Within GGA-PBEsol, Ba2MgSeO6 (Fm-3m, no. 225) is found to have a Voigt–Reuss–Hill shear modulus of 80.03 GPa, a Hill Young's modulus EH of 198.8 GPa, a C11 of 201.0 GPa, a C12 of 91.98 GPa and a C44 of 103.5 GPa.

Within mBEEF, YPd2Sn (10-10) (P6_3/mmc, no. 194) (3.9 Å film) is found to have an electron work function of 3.7 eV.

Mn3FeNi2 (P4/mmm, no. 123) was studied in LDA+SOC, where its magnetic moment per atom equals 1.9 μ_B/atom.

Pb2CdSeTe2 (11-20) (P3m1, no. 156) (10.9 Å film) was studied in HSE06, where its calculated band gap equals 1.5 eV.

Within LDA, a neutral O monovacancy (site 1 of 2) in MgIn2GeO6 (R3, no. 146) (40-atom cell, from the pure elements) (remark: doubtful: it includes the strain energy of another functional's geometry) is found to have a defect formation enthalpy ΔHf of 4.9 eV.

Si substituting for C (next to 3 Hf and 3 Zr) in Hf3ZrC2N2 (R3m) (1 in 8) was studied in r²SCAN+D3(BJ), where its mean density of states in a window of roughly ±0.4 eV centred on EF equals 0.230 states/eV per atom.

A neutral Ag monovacancy in Ca2AgAl7 (P4mm, no. 99) (40-atom cell) was studied in r²SCAN+SOC, where its mean density of states in a window of roughly ±0.4 eV centred on EF equals 0.253 states/eV per atom.

Within DD-r²SCANH, Fr2MgS2 (Ibam, no. 72) is found to have a calculated widest DOS gap near the Fermi level EF of 4.274 eV and a calculated HOMO-LUMO gap of 4.274 eV.

Within LDA, Ga3Bi (0001) (P6_3/mmc, no. 194) (6.9 Å film) (remark: doubtful) is found to have a mean density of states in a window of roughly ±0.2 eV centred on EF of 0.506 states/eV per atom.

NaNbO3 (Pm-3m) was studied in SevenNet-l3i5+D3(BJ) (machine-learned potential), where its volume equals 13 Å3/atom. In experiments on it, the volume is 12.24 Å³/atom (diffraction).

Within PET-OMat-S (machine-learned potential), NiSn3 (P6_3/m, no. 176) is found to have a volume of 23 Å3/atom.

Within TASK, wolframite-type magnesium molybdate (110) (3.6 Å film) is found to have an electron affinity of 2.5 eV.